| formula | symmetry | case | measured | method | remark | result |
|---|---|---|---|---|---|---|
| CuPtRhTa | #216 | - | - | r2SCAN+rVV10 | - | cell volume per atom 14.5 A^3/atom |
| LaNaS2 | R3m | - | - | LDA | doubtful: it includes the strain energy of another functional's geometry | E_form -1.87 eV/atom |
| TiVBr6 | P-31m | on the lattice of HfVBr6 | - | HISS | - | calculated bandgap energy 2.07 eV |
| NaCuSe | Cmcm | at 2 GPa | NaCuSe (P4/nmm) at ambient pressure: volume = 19.11 Å³/atom (diffraction) | PET-MAD-S 1.6 (machine-learned potential) | - | cell volume per atom 20.3 A^3/atom |
| ZnCu2SiO4 | #12 | - | - | PBE0 | - | calculated bandgap energy 3.35 eV |
| RuTaZr | #107 | - | - | SOGGA | - | E_form -0.35 eV/atom |
| AlMn2Ge | #107 | uniaxial strain ∥ [110]: +2% | - | r2SCAN | - | Fermi-surface average of vF 2.034 10⁵ m/s; strain energy 4.195 meV/atom; uniaxial tensile stress (negative in compression) 5.101 GPa |
| Sr5Te2S2Se | #12 | - | - | SevenNet-0 (machine-learned potential) | - | bulk modulus B 38 GPa |
| MgZn4S3Te2 | Imm2 | - | - | PET-OMat-S+D3(BJ) (machine-learned potential) | without LO-TO splitting | highest phonon wavenumber at q = 0 (without LO–TO splitting) 356 cm⁻¹ |
| Ti3Mo2Al | P4/mmm | - | - | TPSS | - | cell volume per atom 15.8 A^3/atom |
| AlGaNi2 | #225 | - | - | PET-OMAD-S (machine-learned potential) | - | bulk modulus B 156 GPa |
| Ru2TiCN2 | I4/mmm | - | - | LDA | - | calculated bandgap energy 0.00 eV |
| B2PSb | #115 | constrained to the B2PAs lattice | - | MACE-MPA-0 (machine-learned potential) | - | frequency of the lowest Γ-point optical mode (negative values denote imaginary frequencies) 131.7 cm⁻¹ |
| AgBS2 | #122 | - | - | LDA | - | me* 0.36 m_0 |
| W4Ti3 | R3m | - | - | MACE-MPA-0 (machine-learned potential) | - | isotropic shear modulus μ (Hill approximation) 69.52 GPa; Young's modulus (Voigt–Reuss–Hill average) 186.5 GPa; C11 283.9 GPa; C12 142.7 GPa; C13 153.3 GPa; C33 294.0 GPa |
| Sc5In | P-62m | - | - | PBEsol | - | basal-plane ρλ 29.71 10⁻¹⁶ Ω m²; c-axis resistivity–mean free path product 9.483 10⁻¹⁶ Ω m²; VRH Poisson's ratio 0.283; vL (polycrystal) 5.033 km s⁻¹; vt (polycrystal) 2.766 km s⁻¹; θD from the mean sound velocity 323.1 K |
| Pt2HfS5Se | #156 | - | - | rVV10 | - | cell volume per atom 20.8 A^3/atom |
| 1T-VS2 | P-3m1 | +3.38% shear strain between [11-20] and [0001] | - | LDA (VWN) | - | net magnetic moment μ 0.00 μB/atom |
| InAuPtSr | #160 | - | - | r2SCAN | - | lattice parameter a 4.674 Å; lattice constant c 15.62 Å; mass per unit volume 10.02 g/cm3; mean NN distance 2.844 Å |
| Ga6PAs4Sb | #25 | - | - | r2SCAN | without LO-TO splitting | highest phonon wavenumber at q = 0 (without LO–TO splitting) 349 cm⁻¹ |
| CoSi2Al6 | P-62m | - | - | LDA | - | density of electronic states g(E) within roughly 0.2 eV on either side of the Fermi level 0.218 states/eV per atom |
| SrTe | P63/mmc | at 3 GPa | - | PET-MAD-S 1.6 (machine-learned potential) | - | frequency of the lowest Γ-point optical mode (negative values denote imaginary frequencies) 91.34 cm⁻¹ |
| L12 titanium trialuminide | #221 | - | - | PBEsol+DMFT | - | maximum PM-phase persistent d-shell moment 0.155 μ_B; largest unscreened (instantaneous) d-shell local moment 1.656 μ_B; effective mass enhancement 1.129 |
| Mg2BeS3 | Cc | +1.5% shear strain between [010] and [001] | - | PBEsol0 | - | calculated bandgap energy 4.96 eV |